[AM05] InBNP in P3m1, #156: theoretical VBM–CBM gap = 0.00 eV
[WC] Cu3Al5 in Pm: theoretical VBM–CBM gap = 0.00 eV
[PBEsol] MoAg in Cmmm, #65, +1.2% isotropic strain within the (010) plane: average volume per atom = 15.8 A^3/atom
[PBEsol] AgCl in Pm-3m: max. Γ phonon freq. (computed cell) = 76.54 cm^-1, ΔE relative to the B1 phase = 120.3 meV/atom
[WC] cubic perovskite strontium titanium trioxide, under 7.5 GPa pressure: theoretical VBM–CBM gap = 1.85 eV; vs experiment: SrTiO3 (Pm-3m) at ambient pressure: band gap 3.2 eV (bulk)
[PBE] Ge2Si in I4/mmm: density = 5.138 g/cm³, average nearest-neighbor distance ⟨dNN⟩ = 2.725 Å, cell parameter a = 3.255 Å, lattice parameter c = 10.58 Å, minimum distance from Si to any other atom = 2.725 Å
[PBE] ilmenite cadmium metatitanate in R-3, #148: theoretical direct band gap = 3.039 eV; vs experiment: CdTiO3 (R-3): band gap 3.98 eV (film, 125.07 nm, UV-Vis transmission)
[r²SCAN] L12 Ni3Fe in Pm-3m: mean density of states in a window of roughly ±0.2 eV centred on EF = 0.598 states/eV per atom, Fermi-surface average of vF = 3.808 10⁵ m/s, spin polarization around the Fermi energy = -56.47 %, largest on-site spin moment = 3.167 Bohr magnetons; vs experiment: ordered moment 3 μB (for Fe, ordered alloy, approximate value, neutron scattering)
[MACE-MPA-0 (machine-learned potential)] Mo10Ge3Si3 in Fmm2, #42: lowest q = 0 optical phonon frequency ν_opt (minus sign if imaginary) = 78.04 cm^-1
[PBE] TiN (titanium(III) nitride) in Fm-3m, #225, keeping the InN lattice: elastic stiffness c44 = 109.7 GPa
[r²SCAN] CoNi7Ge4Si4 in Pm, #6, +2% isotropic strain within the (010) plane: cell parameter a = 5.285 Å, unit-cell edge length b = 3.264 Å, lattice parameter c = 11.70 Å, density = 7.181 g/cm³, average nearest-neighbor distance ⟨dNN⟩ = 2.299 Å, distance from silicon to the closest atom in its first coordination shell = 2.252 Å
[LAK] Ta3Ge4Si2 in C2, #5, strained +0.75% in shear between [010] and [001]: mean density of states in a window of roughly ±0.2 eV centred on EF = 0.347 states/eV per atom